Calculated properties

DFT (PBEsol) run on tetragonal manganese iron gallium phosphide (Mn3Fe3GaP) (P-4m2) finished: net spin moment = 1.44 Bohr magnetons per atom
DFT (PBEsol) run on L12 Fe3Pt (Pm-3m), (111) surface, 8.5 Å film (remark: doubtful) finished: net spin moment = 2.16 Bohr magnetons per atom
r2SCAN meta-GGA run on monoclinic Co3Ni2 intermetallic (C2/m), (001) surface, 7.7 Å film finished: net spin moment = 1.42 Bohr magnetons per atom
AM05 run on Co, (111) film, about 8 Å thick finished: net spin moment = 1.65 Bohr magnetons per atom
r2SCAN meta-GGA run on ilmenite (TiFeO3), (0001) surface, 9.2 Å film finished: net spin moment = 0.80 Bohr magnetons per atom
optB88-vdW run on monoclinic MnPS3 (C2/m), sheet, 1 layer (remark: not the ground state) finished: net spin moment = 1.00 Bohr magnetons per atom
DFT (PBE) run on tetragonal manganese niobium oxide (MnNbO4) (I-4m2) finished: net spin moment = 0.66 Bohr magnetons per atom
DFT (PBE) run on orthorhombic CoPt2Ni intermetallic (Pmmm), (110) surface, 8.7 Å film finished: net spin moment = 0.87 Bohr magnetons per atom
LDA (VWN) run on rhombohedral iron chloride (FeCl2) (R-3m), sheet, 1 layer finished: net spin moment = 1.33 Bohr magnetons per atom
DFT (PBEsol) run on orthorhombic iron boride (FeB) (Cmcm), (001) surface, 8.9 Å film finished: net spin moment = 0.68 Bohr magnetons per atom
DFT (PBE) run on CrZrN2 (P4/mmm) finished: net spin moment = 0.71 Bohr magnetons per atom
PBE+D3(BJ) run on Ni2PClBr2 (Pmm2), sheet, 1 layer finished: net spin moment = 0.18 Bohr magnetons per atom
DFT-LDA run on L21 Ni2MnSn, (110) surface, 4.3 Å film finished: net spin moment = 1.12 Bohr magnetons per atom
rSCAN run on LiCo3Fe3Si3Ge (R3m) finished: net spin moment = 0.63 Bohr magnetons per atom
DFT (PBEsol) run on cubic Ru2FeSn intermetallic (Fm-3m), (110) surface, 4.3 Å film finished: net spin moment = 0.68 Bohr magnetons per atom
DFT (PBE) run on fct CoPt finished: net spin moment = 1.12 Bohr magnetons per atom [experimental value: net moment = 1.2 μB/atom]